Task: estimate the r2SCAN result for MgScRhPt [P-42m, no. 111].
Answer: volume 16.0 Å³/atom

Q: What does HSEsol give for Sc3ZrO6 [P21/m] (remark: doubtful: the k-points may have missed a band edge, or a crossing of bands)?
A: The density of states within about 0.4 eV of the Fermi level is 0.046 states/eV per atom.

Q: What does rev-vdW-DF2 give for substitutional arsenic on the sulfur site in ordered PtS0.5Se0.5Te [P-3m1, trigonal] (on 1 of 6 sublattice sites)?
A: The substitution energy is -0.20 eV.

Q: What does HSE03 give for the (001) face of SnGeO<sub>4</sub> [Pmmm, no. 47] (9.8 Å thick film)?
A: The computed smallest direct gap is 2.400 eV.

Q: What does PBEsol give for Sb<sub>Ta</sub> in TaMoSi<sub>2</sub>C<sub>4</sub> [P3m1, no. 156] (1 in every 4 substituted)?
A: The lattice constant a is 3.142 Å, the lattice constant c is 11.03 Å, the mean distance from the doped site to its 4 nearest neighbours is 2.098 Å and the change in volume per atom is 0.686 %.

Q: What does PBEsol give for a neutral Li vacancy in Li2BaMnV2O8 [P-3] (42-atom cell, from the pure elements)?
A: The formation energy is 2.73 eV.

Q: What does HSE06 give for H<sub>i</sub> (q = 0) in MgCdZn<sub>4</sub>S<sub>6</sub> [P3m1, no. 156] (36-site supercell) (remark: doubtful)?
A: The net spin moment of the cell is 0.500 μB and the largest spin moment on one atom is 0.115 μB.

Task: estimate the r2SCAN+rVV10 result for Al<sub>Pt</sub> in pyrochlore Bi<sub>2</sub>Pt<sub>2</sub>O<sub>7</sub> (1 in every 8 substituted).
Answer: substitution energy -6.03 eV

Q: What does r2SCAN+SOC give for Zr<sub>Pt</sub> in alpha-Pt<sub>2</sub>Si (1 in every 16 substituted)?
A: The density of states within about 0.4 eV of the Fermi level is 0.399 states/eV per atom.

Q: What does HSE06 give for the (100) face of FrCdP [P4/nmm, no. 129] (20.2 Å thick film)?
A: The ionization potential is 3.17 eV.

Q: What does PBEsol give for a (11-20) film of CaPtAl2 (about 9 Å thick (on the ordered crystal's own axes), with Mg for the outermost Al)?
A: The density of states within about 0.2 eV of the Fermi level is 0.570 states/eV per atom.

Q: What does PET-MAD-S 1.6 (machine-learned potential) give for Cd<sub>Mg</sub> (site 3 of 3) in Ba<sub>2</sub>Mg<sub>4</sub>Sn<sub>3</sub>Ge [C222, no. 21] (1 in every 12 substituted)?
A: The substitution energy is 0.18 eV.

Task: estimate the r2SCAN result for the (110) face of Al<sub>2</sub>GeTe [I-42d, no. 122] (14.8 Å thick film).
Answer: surface energy 0.69 J/m2

Q: What does r2SCAN give for a neutral Ca-on-Ba antisite in BaSr2CaSe4 [P2/m] (32-atom cell)?
A: The computed widest gap near the Fermi level is 2.573 eV and the computed gap between filled and empty levels is 2.573 eV.

Q: What does PBEsol give for the (11-20) face of CdHg<sub>3</sub>Se<sub>2</sub>Te<sub>2</sub> [R3m, no. 160] (11.2 Å thick film)?
A: The electron affinity is 4.59 eV.

Task: estimate the r2SCAN+rVV10 result for Ti<sub>2</sub>V<sub>3</sub>Fe [R-3m, no. 166].
Answer: density of states within about 0.4 eV of the Fermi level 0.996 states/eV per atom

Q: What does HSE06 give for the (100) face of Ca<sub>6</sub>GaAl [I4/mmm, no. 139] (13.1 Å thick film) (remark: doubtful)?
A: The density of states within about 0.2 eV of the Fermi level is 0.619 states/eV per atom.

Task: estimate the PBEsol result for Zr<sub>Hf</sub> in Mg<sub>2</sub>HfSnO<sub>6</sub> [R3, no. 146] (1 in every 4 substituted).
Answer: substitution energy 0.21 eV

Task: estimate the HISS result for the (11-20) face of Ta<sub>2</sub>TiSiC<sub>4</sub> [P3m1, no. 156] (8.2 Å thick film).
Answer: work function 3.97 eV

Q: What does HSE06 give for a neutral Pd vacancy (site 2 of 5) in NbPd14Al [P4/mmm] (32-atom cell)?
A: The density of states within about 0.4 eV of the Fermi level is 0.645 states/eV per atom.

Q: What does LDA give for Ba<sub>Sr</sub> in Sr<sub>6</sub>TiO<sub>8</sub> [Fm-3m, no. 225] (1 in every 12 substituted)?
A: The computed widest gap near the Fermi level is 2.847 eV and the computed gap between filled and empty levels is 2.847 eV.

Task: estimate the r2SCAN+D3(BJ) result for a 2D slab of BiSeI [P2<sub>1</sub>/m, no. 11] (1L).
Answer: electron affinity 4.40 eV
In experiments on BiSeI (Pnma), the electron affinity is 4.1 eV (film, UPS ionisation energy minus the measured optical gap).

Task: estimate the PBEsol result for the (010) face of monoclinic RhBi<sub>2</sub> (3.4 Å thick film).
Answer: surface energy 0.86 J/m2

Task: estimate the HSE06 result for V<sub>Ta</sub> (q = 0) (site 1 of 2) in Ta<sub>3</sub>W<sub>2</sub>N<sub>5</sub> [P-6m2, no. 187] (40-atom cell, μ<sub>i</sub> = μ<sub>i</sub>(pure element)) (remark: doubtful: it includes the strain energy of another functional's geometry).
Answer: formation energy 1.37 eV

Q: What does HSE06 give for Hf<sub>3</sub>VN<sub>4</sub> [Pm-3m, no. 221] (remark: not the ground state; doubtful: it includes the strain energy of another functional's geometry)?
A: The formation energy is -1.73 eV/atom.

Task: estimate the rVV10 result for HfZr<sub>2</sub>S<sub>3</sub>Te<sub>3</sub> [P1, no. 1].
Answer: bulk modulus 31 GPa

Task: estimate the HSE06 result for the (100) surface of Y2Pd2In [P4/mbm] (7.7 Å film) (remark: doubtful: it includes the strain energy of another functional's geometry).
Answer: surface energy 1.36 J/m2

Task: estimate the r2SCAN result for a neutral H interstitial in Y2CrPt3Si4 [P-4m2] (30-atom cell).
Answer: largest shift of a host atom 0.056 Å

Q: What does SG4 give for Cs<sub>2</sub>InCl<sub>5</sub> [I4mm, no. 107]?
A: The computed band gap is 3.68 eV.

Q: What does PBEsol give for the (100) face of W<sub>2</sub>B<sub>3</sub> [Imm2, no. 44] (7.6 Å thick film)?
A: The density of states within about 0.2 eV of the Fermi level is 0.329 states/eV per atom.

Q: What does PBEsol give for the (100) face of MgNiSi [P4/nmm, no. 129] (5.8 Å thick film) (remark: doubtful)?
A: The density of states within about 0.2 eV of the Fermi level is 0.582 states/eV per atom.

Q: What does PBEsol give for the (100) face of ZrAg<sub>5</sub> [C2/m, no. 12] (13.1 Å thick film)?
A: The computed band gap is 0.00 eV.